Simulation summary

At the r²SCAN level, barium aluminum tantalate [Fm3̄m] shows a calculated energy gap of 4.14 eV.
According to PBEsol, ordered Cd₀.₅Zn₀.₅Te [P4̄m2] (under biaxial strain of +2.4% in the (110) plane) has a calculated energy gap of 0.65 eV.
According to GW (G₀W₀@PBEsol), lead metastannate [Pm3̄m] (pressure: 5 GPa) has a calculated energy gap of 3.59 eV. Experiment gives PbSnO3 (Fd-3m) at ambient pressure a band gap of 2.8 eV (powder, UV-vis diffuse reflectance).
According to PBEsol, ordered SrZr₀.₅Hf₀.₅O₃ [Fm3̄m] has a calculated energy gap of 3.48 eV.
According to RPBE, t-zirconium oxide (under biaxial strain of -3% in the (001) plane) has a calculated energy gap of 4.25 eV. Experiment gives unstrained ZrO2 (tetragonal, P42/nmc) a band gap of 5.8 eV.
According to HSE06, Sr₃ZrTiRuO₉ [P3m1] (-2.4% [0001] uniaxial strain, lateral dimensions fixed) (remark: doubtful: the run may have ended in a false, metastable or unconverged electronic or spin state) has a calculated energy gap of 0.00 eV.
At the PBEsol level, wurtzite gallium antimonide [P6₃mc] (under uniaxial strain of +2.4% in the [112̄0] direction) shows a calculated energy gap of 0.00 eV. Measurements on GaSb (P63mc) find a band gap of 0.84 eV (nanostructure, monochromated valence EELS onset).
According to PBE+D3(BJ), orthorhombic SiS2 [Ibam] (+2.4% biaxial strain in the (001) plane) has a calculated energy gap of 2.72 eV.
At the PBEsol level, Ta₂NbN₃ [Imm2] (under uniaxial strain of -1.5% in the [010] direction) shows a calculated energy gap of 0.00 eV.
According to r2SCAN+D3(BJ), 2H-SnS2 [P-3m1] (-2.4% biaxial strain in the (0001) plane) has a calculated energy gap of 1.78 eV. As measured, unstrained SnS2 (P-3m1) has a band gap of 2.31 eV.
At the HSE06@PBE level, BiSb₃Sn₄O₁₄ [R3̄m] shows a calculated energy gap of 3.06 eV.
According to PBE0@PBE, ordered Mg₀.₅Zn₀.₅In₂O₄ [F4̄3m] has a calculated energy gap of 3.65 eV.